Computed values

Compound & Symmetry & Theory & Computed band gap E_g [eV] & expt. \\
\hline
NaGaH4 & Cmcm, orthorhombic & hybrid DFT (HSE06) & 5.93 & - \\
chalcopyrite MgSiAs2 & - & hybrid DFT (HSE06) & 1.82 & band gap 1.83 eV \\
Ba2SrZn2P4 & C2/m, monoclinic & hybrid DFT (HSE06) & 0.51 & - \\
K3AlTe3 & P21/c, monoclinic & hybrid DFT (HSE06) & 3.03 & - \\
ZrZnAl2 & P4/mmm, tetragonal & DFT (r2SCAN) & 0.00 & - \\
BiScTe3 & R3m & HSE06+D3 & 0.74 & - \\
BiClF8 & P-1, triclinic & HSE06+D3 & 4.60 & - \\
Sc2Se2S & C2/m, monoclinic & TASK & 1.54 & - \\
LiB6C & Amm2, orthorhombic & DD-r²SCANH & 2.22 & - \\
SnGeO4 & Cmmm, orthorhombic & hybrid DFT (HSE06) & 2.93 & - \\
monoclinic Rb2MoO4 & - & hybrid DFT (HSE06) & 5.97 & - \\
HfSeI & P42/mmc, tetragonal & rev-vdW-DF2 & 0.00 & - \\
LiBeP & P4/nmm, tetragonal & DFT (r2SCAN) & 1.52 & - \\
Mg4TeS3 & Pm-3m, cubic & hybrid DFT (HSE06) & 2.68 & - \\
Ca5Ni2As & I4/mcm & DFT (r2SCAN) & 0.00 & - \\
InGa2Te3 & C2/m & r²SCANh & 1.86 & - \\
Ba6Ga2O8(O2) & I4/m, tetragonal & hybrid DFT (HSE06) & 4.21 & - \\
Ba4Ge2Te5Se3 & P1, triclinic & hybrid DFT (HSE06) & 1.45 & - \\
sulvanite-type Cu3VTe4 & P-43m & QSGW & 0.90 & - \\
SrC4H4O6·H2O & P21, monoclinic & hybrid DFT (HSE06) & 6.52 & - \\
MgNb2O6 & Pnma, orthorhombic & G0W0 with spin-orbit coupling & 4.83 & MgNb2O6 (Pbcn): optical gap 4.2 eV (single crystal, 15 K, optical absorption edge) \\
CdZnSi2P4 & I-4, tetragonal & DD-r²SCANH with spin-orbit coupling & 2.20 & - \\
orthorhombic Sr2Ge & Pnma & hybrid DFT (HSE06) & 0.80 & - \\
Cu2Al2SeS3 & C2, monoclinic & DD-RSH-CAM with spin-orbit coupling & 3.60 & - \\
K2Ga4O7 & C2221 & PBE0 & 5.02 & - \\
CaIn2P2 & P63/mmc, hexagonal & DD-RSH-CAM with spin-orbit coupling & 1.17 & - \\
NaCd2InTe4 & I-42m, tetragonal & hybrid DFT (HSE06) & 1.76 & - \\
Zr3WN6 & Ia-3, cubic & hybrid DFT (HSE06) & 1.87 & - \\
Cs2AgYBr6 & Fm-3m, cubic & hybrid DFT (HSE06) & 4.58 & - \\
GaPSe2S2 & P222, orthorhombic & HSEsol & 2.64 & - \\
MgZn2S3 & Cmc21, orthorhombic & hybrid DFT (HSE06) & 3.88 & - \\
hübnerite (MnWO4) & - & r²SCAN+U+rVV10 & 2.50 & - \\